First-principles data

| Formula | Symmetry | System | Method | Mean atomic volume [Å³ per atom] | measured |
|---|---|---|---|---|---|
| In2GaAs3 | Cm | - | PBE+D3 | 27.3 | - |
| MnCoB$_{2}$ (manganese cobalt boride) | Pmn2$_{1}$ | - | MACE-MPA-0 (machine-learned potential) | 7.7 | - |
| SnSi4 | Cm | +0.5% biaxial strain in the (010) plane | GFN1-xTB (tight binding) | 23.7 | - |
| Nb1 S2 Se2 W1 | P3m1 | - | PBE+D3(BJ) | 19.2 | - |
| Hf5CuSn3 | P63/mcm | +2% biaxial strain in the (0001) plane | r²SCAN | 21.0 | - |
| LuGaYN$_{3}$ (lutetium gallium yttrium nitride) | Imm2 | - | PBE | 12.8 | - |
| Bi1 Ge1 Sb1 Te4 | R3m | ε_[1$\bar{1}$00] = +0.8%, uniaxial | LDA | 29.7 | - |
| Ni20B6Sn3 | Fm-3m | +1.5% uniaxial strain along [111] | PET-OMat-S (machine-learned potential) | 10.5 | unstrained Ni20B6Sn3 (Fm-3m): volume 10.26 Å³/atom (diffraction) |
| PdPt2Si3 | P4mm | - | LDA | 14.1 | - |
| BiGaO3 | R3c | - | SevenNet-l3i5 (machine-learned potential) | 12.5 | - |
| Pt8In2As | P4/mmm | - | PBE | 16.8 | - |
| Li$_{2}$NbTaO$_{6}$ (lithium niobium tantalum oxide) | R3 | - | LDA | 10.6 | - |
| Fe2Co3 | I4/mmm | - | PBE | 11.2 | - |
| B1 Nb4 P1 Te2 | P$\bar{3}$m1 | +1.5% biaxial strain parallel to (0001) | PET-OMat-S (machine-learned potential) | 18.6 | - |
| rhombohedral boron subnitride B$_{13}$N$_{2}$ | - | under 16 GPa pressure | PET-MAD-S 1.6 (machine-learned potential) | 6.7 | B13N2 (R-3m) at ambient pressure: volume 7.00 Å³/atom (297 K, diffraction) |
| C4 Hf5 N1 | R$\bar{3}$m | +2.4% biaxial strain parallel to (0001) | MACE-MPA-0 (machine-learned potential) | 12.8 | - |